First-principles data

Q: What does r2SCAN+rVV10 give for C10O10Re2 in C2/c?
A: The atomic volume is 15 Å³ per atom.

Q: What does r2SCAN meta-GGA give for C14 TaCo2 (uniaxial [11-20] strain of +1.5%)?
A: The atomic volume is 12 Å³ per atom.
When unstrained TaCo2 (Fd-3m) is measured, the volume is 12.59 Å³/atom (diffraction).

Q: What does SevenNet-0 (machine-learned potential) give for Mo3Co3Cu in R3m, #160?
A: The atomic volume is 13 Å³ per atom.

Task: estimate the rVV10 result for BTe3O3F15 in P63/m, #176 (biaxially strained by -3% in the (0001) plane).
Answer: atomic volume 14 Å³ per atom
Measurements on unstrained BTe3O3F15 (P63/m) find a volume of 15.40 Å³/atom (diffraction).